Simulation summary

1. GeSnO4 [P63mc]: DFT-PBE mean atomic volume 25.2 A^3/atom
2. RuNi$_{3}$Si$_{8}$ [#65], (001) biaxial strain, ε = -0.5%: MACE-MPA-0 (machine-learned potential) mean atomic volume 13.8 A^3/atom
3. SnGeSi [#44], (100) biaxial strain, ε = -0.8%: DFT-PBEsol mean atomic volume 25.0 A^3/atom
4. BePtSe3 [Cmcm], at 4 GPa: DFT-PBE mean atomic volume 20.1 A^3/atom
5. Lu$_{2}$Pd$_{2}$Cd [#127]: DFT-PBEsol mean atomic volume 20.3 A^3/atom
6. BSb [#156]: DFT (LDA) mean atomic volume 17.2 A^3/atom
7. Ge2Si3C5 [R3m]: optB88-vdW mean atomic volume 12.3 A^3/atom
8. TlInP2 [R3m], +1% biaxial strain in the (11-20) plane: DFT-r2SCAN mean atomic volume 27.0 A^3/atom
9. SiO$_{2}$ [#20], uniaxially strained by +1% along [001]: DFT-PBEsol mean atomic volume 15.4 A^3/atom; vs experiment: unstrained SiO2 (C2221): volume = 15.08 Å³/atom (diffraction)
10. NaTl-type LiAl: DFT-PBEsol mean atomic volume 15.7 A^3/atom
11. δ-TiCu, uniaxially strained by +1.2% along [100]: PET-OMat-S (machine-learned potential) mean atomic volume 14.4 A^3/atom; vs experiment: unstrained TiCu (P4/mmm): volume = 14.08 Å³/atom (diffraction)
12. GaVC2 [P3m1], +3% uniaxial strain along [0001]: DFT-r2SCAN (remark: doubtful: it relaxed to a cell whose proportions differ from the given one's by over 8%) mean atomic volume 12.2 A^3/atom
13. hexagonal CsMgBr3 [P63/mmc]: LAK mean atomic volume 32.9 A^3/atom
14. RhPtCuAl [#216], P = 6 GPa: DFT-PBEsol mean atomic volume 13.4 A^3/atom
15. pyrite IrO$_{2}$, (111) biaxial strain, ε = -1%: DFT-PBEsol mean atomic volume 9.5 A^3/atom; vs experiment: unstrained IrO2 (P42/mnm): volume = 10.68 Å³/atom (diffraction)
16. rock-salt SnSb [#225]: SCAN mean atomic volume 28.5 A^3/atom; vs experiment: volume = 28.79 Å³/atom (diffraction)
17. hcp Cu [P63/mmc]: DFT (LDA) mean atomic volume 10.9 A^3/atom; vs experiment: Cu (Fm-3m): volume = 11.81 Å³/atom (diffraction)
18. CuSnO$_{2}$ [#6]: PBE+D3(BJ) mean atomic volume 13.2 A^3/atom
19. rutile GeO$_{2}$ [#136], P = 2.5 GPa: SevenNet-l3i5 (machine-learned potential) mean atomic volume 9.6 A^3/atom; vs experiment: GeO2 (P42/mnm) at ambient pressure: volume = 9.26 Å³/atom (diffraction)
20. GeSi$_{2}$O$_{6}$ [#21], (001) biaxial strain, ε = -1.6%: DFT-PBEsol mean atomic volume 14.4 A^3/atom
21. Ti3Nb2C2N3 [R3m], +1.5% biaxial strain in the (0001) plane: DFT-PBE mean atomic volume 10.5 A^3/atom
22. GaAlP2 [P3m1]: DFT (LDA) mean atomic volume 20.0 A^3/atom
23. half-Heusler TiCoSb: PET-OMat-S (machine-learned potential) mean atomic volume 17.0 A^3/atom
24. Mg$_{4}$As$_{2}$O$_{9}$ [#147], P = 8 GPa: DFT-PBE mean atomic volume 9.7 A^3/atom